trigonal Hg6SSe4Te (space group P3m1)
functional: PBE
remark: doubtful
G_H: 11.81 GPa
aggregate Young's modulus Y (VRH): 32.35 GPa
C11: 56.48 GPa
C12: 38.33 GPa
C13: 27.57 GPa
C33: 71.20 GPa

wurtzite SiGe (space group P63mc)
functional: LDA
G_H: 62.15 GPa
aggregate Young's modulus Y (VRH): 150.2 GPa
energy relative to the Imm2 phase: 22.37 meV/atom
Poisson's ratio (Voigt–Reuss–Hill average): 0.209
H_V (empirical estimate): 9.385 GPa

columbium
functional: GFN1-xTB (tight binding)
G_H: 35.32 GPa
aggregate Young's modulus Y (VRH): 94.83 GPa
C11: 141.5 GPa
C12: 79.78 GPa
C44: 38.63 GPa
Poisson's ratio (Voigt–Reuss–Hill average): 0.343
measured: shear modulus 37.2 GPa (293 K), Young's modulus 110 GPa (bcc), C11 247.4 GPa (bcc, single crystal, ultrasonic), C12 132 GPa (single crystal, 298 K), C44 28.7 GPa (single crystal, 300 K), Poisson's ratio 0.38 (annealed)

breathing pyrochlore Cr4InCuS8
functional: MACE-MPA-0 (machine-learned potential)
G_H: 36.70 GPa
aggregate Young's modulus Y (VRH): 95.77 GPa
C11: 123.5 GPa
C12: 60.78 GPa
C44: 40.77 GPa
Poisson's ratio (Voigt–Reuss–Hill average): 0.305

trigonal SnSi5C6 (space group P3m1)
functional: MACE-MPA-0 (machine-learned potential)
G_H: 132.7 GPa
aggregate Young's modulus Y (VRH): 325.6 GPa
C11: 390.4 GPa
C12: 115.1 GPa
C13: 78.74 GPa
C33: 461.2 GPa

RbSnI3 (space group Pm-3m)
functional: RPBE
G_H: 6.28 GPa
aggregate Young's modulus Y (VRH): 16.28 GPa
C11: 30.68 GPa
C12: 4.64 GPa
C44: 3.67 GPa

monoclinic Ni2PdPt (space group C2/m)
functional: SevenNet-0 (machine-learned potential)
G_H: 62.64 GPa
aggregate Young's modulus Y (VRH): 170.7 GPa
Poisson's ratio (Voigt–Reuss–Hill average): 0.362
longitudinal acoustic velocity (polycrystalline average): 4.742 km/s
polycrystalline shear wave velocity: 2.204 km/s
elastic-constant Debye temperature T_D: 310.4 K

BaSrHf2O6 (space group P4/mmm), on the lattice of BaSrTi2O6
functional: PET-OMAD-S (machine-learned potential)
G_H: 134.9 GPa
aggregate Young's modulus Y (VRH): 352.4 GPa
C11: 613.3 GPa
C12: 150.0 GPa
C13: 146.2 GPa
C33: 621.2 GPa

cubic barium zirconium oxide (space group Pm-3m), at a pressure of 4 GPa
functional: PBEsol
G_H: 103.8 GPa
aggregate Young's modulus Y (VRH): 261.2 GPa
C12: 91.74 GPa
C44: 87.73 GPa
Poisson's ratio (Voigt–Reuss–Hill average): 0.259
measured: BaZrO3 (Pm-3m) at ambient pressure: shear modulus 103 GPa, Young's modulus 243 GPa, Poisson's ratio 0.31

B1 lead monoselenide
functional: WC
G_H: 30.36 GPa
aggregate Young's modulus Y (VRH): 76.86 GPa
C11: 140.3 GPa
C12: 11.97 GPa
C44: 17.43 GPa
measured: shear modulus 25.4 GPa, Young's modulus 64.3 GPa (polycrystal, PECS sintered, resonant ultrasound spectroscopy), C11 124 GPa (cubic), C12 19.8 GPa (rock salt, 195.8 K), C44 15.9 GPa (300 K)

hexagonal In2CdGeO6 (space group P-6m2)
functional: MACE-MPA-0 (machine-learned potential)
G_H: 27.46 GPa
aggregate Young's modulus Y (VRH): 74.04 GPa
C11: 188.0 GPa
C12: 152.1 GPa
C13: 44.70 GPa
C33: 62.08 GPa

gamma-elemental iron
functional: EAM (force field)
remark: doubtful: the cell is unstable against strain in DFT
G_H: 28.68 GPa
aggregate Young's modulus Y (VRH): 78.59 GPa
C11: 105.5 GPa
C12: 98.75 GPa
C44: 80.00 GPa
measured: Young's modulus 120 GPa (austenite (fcc), 1185 K, dynamic technique), C11 154 GPa (γ (fcc), single crystal, 1428 K, adiabatic, approximate), C12 122 GPa (γ (fcc), single crystal, 1428 K, adiabatic, approximate), C44 77 GPa (γ (fcc), single crystal, 1428 K, adiabatic, approximate); Fe (Im-3m): shear modulus 80.26 GPa (298 K)

cubic ScSi3 (space group Pm-3m), lattice fixed to that of ScGa3
functional: optB86b-vdW
G_H: 28.80 GPa
aggregate Young's modulus Y (VRH): 75.23 GPa
C11: 90.40 GPa
C12: 51.74 GPa
C44: 37.63 GPa
Poisson's ratio (Voigt–Reuss–Hill average): 0.306

GaVC2 (space group R3m)
functional: PET-OMat-S (machine-learned potential)
G_H: 49.45 GPa
aggregate Young's modulus Y (VRH): 134.1 GPa
C11: 252.3 GPa
C12: 131.7 GPa
C13: 102.4 GPa
C33: 225.2 GPa

BaCl2 (space group P-62m)
functional: PBE+D3(BJ)
G_H: 15.24 GPa
aggregate Young's modulus Y (VRH): 40.09 GPa
C11: 57.45 GPa
C12: 30.64 GPa
C13: 24.89 GPa

CsCl-type SiRu (space group Pm-3m)
functional: PBEsol
G_H: 121.0 GPa
aggregate Young's modulus Y (VRH): 316.9 GPa
C11: 536.3 GPa
C12: 147.5 GPa
C44: 87.25 GPa
Poisson's ratio (Voigt–Reuss–Hill average): 0.309

monoclinic CuAuRb2O2 (space group C2/m)
functional: PBE+U+D4
G_H: 7.37 GPa
aggregate Young's modulus Y (VRH): 19.79 GPa
Poisson's ratio (Voigt–Reuss–Hill average): 0.342
longitudinal acoustic velocity (polycrystalline average): 2.487 km/s
polycrystalline shear wave velocity: 1.218 km/s

rhombohedral NbVCSi (space group R3m)
functional: MACE-MPA-0 (machine-learned potential)
G_H: 65.68 GPa
aggregate Young's modulus Y (VRH): 175.2 GPa
C11: 262.9 GPa
C12: 119.1 GPa
C13: 135.6 GPa
C33: 275.4 GPa

Sr2HfPbO6 (space group Fm-3m)
functional: PBEsol
G_H: 74.71 GPa
aggregate Young's modulus Y (VRH): 192.3 GPa
C11: 290.5 GPa
C12: 80.16 GPa
C44: 59.25 GPa

tetragonal MgGePb2N4 (space group I-4)
functional: PET-MAD-S 1.6 (machine-learned potential)
G_H: 23.51 GPa
aggregate Young's modulus Y (VRH): 65.53 GPa
C11: 183.9 GPa
C12: 91.30 GPa
C13: 99.30 GPa
C33: 91.94 GPa

FeCoNi2 (space group Pmm2)
functional: EAM (force field)
G_H: 63.62 GPa
aggregate Young's modulus Y (VRH): 168.5 GPa
Poisson's ratio (Voigt–Reuss–Hill average): 0.325
longitudinal acoustic velocity (polycrystalline average): 5.322 km/s
polycrystalline shear wave velocity: 2.713 km/s
elastic-constant Debye temperature T_D: 405.1 K

Heusler SnFeCo2 (space group Fm-3m)
functional: PET-OMat-S (machine-learned potential)
G_H: 45.54 GPa
aggregate Young's modulus Y (VRH): 124.4 GPa
C11: 181.4 GPa
C12: 141.6 GPa
C44: 78.48 GPa
Poisson's ratio (Voigt–Reuss–Hill average): 0.366

rhombohedral Al2Cd3O6 (space group R3m)
functional: MACE-MPA-0 (machine-learned potential)
G_H: 19.64 GPa
aggregate Young's modulus Y (VRH): 55.99 GPa
C11: 142.3 GPa
C12: 111.3 GPa
C13: 92.35 GPa
C33: 288.4 GPa

ThHf2O6 (space group P-31m)
functional: SevenNet-0 (machine-learned potential)
G_H: 63.23 GPa
aggregate Young's modulus Y (VRH): 168.2 GPa
highest Γ-point phonon frequency of the simulation cell: 651.2 1/cm
Poisson's ratio (Voigt–Reuss–Hill average): 0.330
longitudinal acoustic velocity (polycrystalline average): 5.296 km/s
polycrystalline shear wave velocity: 2.669 km/s

GaAl2Sb3 (space group P3m1)
functional: SevenNet-0 (machine-learned potential)
G_H: 17.07 GPa
aggregate Young's modulus Y (VRH): 45.64 GPa
C11: 70.87 GPa
C12: 35.74 GPa
C13: 33.59 GPa
C33: 72.84 GPa

zinc-blende GaSb (space group F-43m)
functional: PBE
G_H: 28.85 GPa
aggregate Young's modulus Y (VRH): 71.25 GPa
C11: 72.24 GPa
C12: 31.01 GPa
C44: 36.14 GPa
measured: shear modulus 34.2 GPa (isotropic average of measured elastic constants), Young's modulus 88 GPa (zincblende, isotropic polycrystal average), C11 88.34 GPa (single crystal, 300 K), C12 40.3 GPa (cubic), C44 43.16 GPa (single crystal, 298 K)

antifluorite dimagnesium germanide (space group Fm-3m)
functional: AM05
G_H: 43.42 GPa
aggregate Young's modulus Y (VRH): 102.1 GPa
C11: 111.1 GPa
C12: 23.01 GPa
C44: 43.03 GPa
Poisson's ratio (Voigt–Reuss–Hill average): 0.175
measured: shear modulus 46.9 GPa (single crystal, isotropic average of measured single-crystal elastic constants), C11 117.9 GPa (sound velocities), C12 23 GPa (sound velocities), C44 46.5 GPa

monoclinic Al2Sc3YN6 (space group Cm)
functional: PET-MAD-S 1.6 (machine-learned potential)
G_H: 114.4 GPa
aggregate Young's modulus Y (VRH): 276.4 GPa
Poisson's ratio (Voigt–Reuss–Hill average): 0.208
longitudinal acoustic velocity (polycrystalline average): 8.399 km/s
polycrystalline shear wave velocity: 5.098 km/s
elastic-constant Debye temperature T_D: 745.7 K

MoSi2-type Al2Fe
functional: PBE
G_H: 112.1 GPa
aggregate Young's modulus Y (VRH): 268.2 GPa
C11: 261.1 GPa
C12: 86.86 GPa
C13: 105.2 GPa
C33: 212.9 GPa

SnTe (space group R-3m), on the lattice of GeTe
functional: PBEsol
G_H: 31.86 GPa
aggregate Young's modulus Y (VRH): 85.68 GPa
Poisson's ratio (Voigt–Reuss–Hill average): 0.345
longitudinal acoustic velocity (polycrystalline average): 4.153 km/s
polycrystalline shear wave velocity: 2.022 km/s
elastic-constant Debye temperature T_D: 227.6 K
measured: unstrained SnTe (Fm-3m): shear modulus 20.8 GPa (isotropic average of measured elastic constants), Young's modulus 51.2 GPa (ultrasonic pulse echo), Poisson's ratio 0.3 (ultrasonic pulse echo), longitudinal speed of sound 3250 m/s, or 3.25 km/s (ultrasonic pulse echo), transverse speed of sound 1838 m/s; unstrained SnTe (phase not stated): Debye temperature 132 K (85 to 250 K, from Mössbauer recoil-free fraction, Mössbauer effect)

rhombohedral NiCoGe4 (space group R-3m)
functional: PET-OMat-S (machine-learned potential)
G_H: 33.19 GPa
aggregate Young's modulus Y (VRH): 91.37 GPa
C11: 165.0 GPa
C12: 101.5 GPa
C13: 103.6 GPa
C33: 162.0 GPa

hexagonal diamond Si (space group P63/mmc)
functional: GFN1-xTB (tight binding)
G_H: 44.64 GPa
aggregate Young's modulus Y (VRH): 113.5 GPa
C11: 150.3 GPa
C12: 53.74 GPa
C13: 41.78 GPa
C33: 170.9 GPa
measured: Si (Fd-3m): shear modulus 68.1 GPa (isotropic-solid value), Young's modulus 179 GPa (single crystal, 298 K, whisker)